DFT results

niobium mononitride (NbN) (I41md), (001) biaxial strain, ε = -1.5%
functional: PBE0@PBE
theoretical lowest direct bandgap: 1.931 eV

Pb3ZrO5 (I4/mcm), P = 3 GPa
functional: PBE0@PBE
theoretical lowest direct bandgap: 3.256 eV

silicon diselenide (SiSe2) (Ibam), (100) biaxial strain, ε = +1.5%
functional: GW (G₀W₀@PBE)
theoretical lowest direct bandgap: 3.254 eV

Ge5Si9 (Cm), sheared by +2.4% between the [001] and [010] axes
functional: GGA-PBE
theoretical lowest direct bandgap: 0.941 eV

Rb2VNbO6 (Fm-3m)
functional: HSE
theoretical lowest direct bandgap: 1.628 eV

pyrite-type CdS2
functional: HSE06@PBE
theoretical lowest direct bandgap: 2.433 eV

In2Ga4ScAlS12 (P1)
functional: HSEsol
theoretical lowest direct bandgap: 2.105 eV

ordered Ge0.75Si0.25 (R3m), (10-10) biaxial strain, ε = -3%
functional: HSE
theoretical lowest direct bandgap: 0.703 eV

Li2ZrWO6 (R3), (0001) biaxial strain, ε = -4.5%
functional: PW91
theoretical lowest direct bandgap: 3.256 eV

MgHgSeTe (R3m)
functional: B3LYP
theoretical lowest direct bandgap: 0.744 eV

ordered Sn0.5Si0.5O2 (C2), (010) biaxial strain, ε = -1.2%
functional: GGA-PBEsol
theoretical lowest direct bandgap: 2.476 eV

β-tetraphosphorus pentasulfide, P = 1 GPa
functional: HSE
theoretical lowest direct bandgap: 3.156 eV

WSSe (R3m), at 1 GPa
functional: HSE06@PBE
theoretical lowest direct bandgap: 2.345 eV
measured: WSSe (alloy, P63/mmc): optical gap = 1.77 eV (1 layer, micro-photoluminescence peak)

CdHgSTe (P3m1), uniaxially strained by +0.5% along [0001]
functional: PBE0
theoretical lowest direct bandgap: 0.520 eV

tetragonal strontium hafnate
functional: WC
theoretical lowest direct bandgap: 4.043 eV
measured: SrHfO3 (Pnma): band gap = 6.1 eV (film, spectroscopic ellipsometry)

ordered Ge2.5Si0.5N4 (F-43m), (001) biaxial strain, ε = -2%
functional: GGA-PBE
theoretical lowest direct bandgap: 1.784 eV

ordered WS0.75Se1.25 (P3m1), P3m1-ordered, unlike-pair fraction 10%
functional: LDA
theoretical lowest direct bandgap: 1.056 eV

MgZn3O4 (Pm), +4.5% shear strain between [100] and [001]
functional: HSE06@PBE
theoretical lowest direct bandgap: 2.990 eV
measured: MgZn3O4 (alloy, P63mc): band gap = 3.83 eV (film, optical absorption)

pyrochlore lanthanum hafnium oxide
functional: GGA-PBE
theoretical lowest direct bandgap: 4.318 eV

table salt (NaCl), in the NaBr lattice
functional: SCAN
theoretical lowest direct bandgap: 5.297 eV
measured: unstrained NaCl (rock salt, Fm-3m): band gap = 8.75 eV (mostly low-temperature values)

wurtzite AlAs (P63mc)
functional: PBEsol+SOC
theoretical lowest direct bandgap: 1.522 eV
measured: AlAs (zincblende, F-43m): smallest direct gap = 3.03 eV (300 K, excitonic gap, high impurity content, photoluminescence)

ZnPbO2 (P4mm)
functional: PBE0@PBE
theoretical lowest direct bandgap: 3.736 eV

In2Ga2PAs3 (R3m)
functional: B3LYP
theoretical lowest direct bandgap: 0.836 eV

NaO4I (I41/a), -2.4% uniaxial strain along [110]
functional: HSE06@PBE
theoretical lowest direct bandgap: 3.990 eV

potassium iodide (KI) (Fm-3m)
functional: B3PW91
theoretical lowest direct bandgap: 5.388 eV
measured: band gap = 6.3 eV

t-hafnia, (001) biaxial strain, ε = +1.5%
functional: GW (G₀W₀@LDA)
theoretical lowest direct bandgap: 6.325 eV
measured: unstrained HfO2 (phase not stated): smallest direct gap = 5.9 eV

ordered Mg0.75Zn0.25O (P4/mmm), uniaxially strained by -4.5% along [001]
functional: HSE06@PBE
theoretical lowest direct bandgap: 5.899 eV

Na2Zn2CSe (P4mm), +3% uniaxial deformation along [110], cell otherwise fixed
functional: HSE06@PBE
theoretical lowest direct bandgap: 1.203 eV

rutile (titania)
functional: GW (G₀W₀@PBE)
theoretical lowest direct bandgap: 3.320 eV
measured: smallest direct gap = 3.2 eV (rutile)

chalcopyrite AGSe
functional: GGA-PBEsol
theoretical lowest direct bandgap: 0.233 eV
measured: band gap = 1.83 eV

GeSnS4, sheet
functional: optB88-vdW
theoretical lowest direct bandgap: 1.131 eV

Cd2ZnCl6, free-standing 2D crystal, in-plane εxx = εyy = +1.2%
functional: LDA
theoretical lowest direct bandgap: 4.037 eV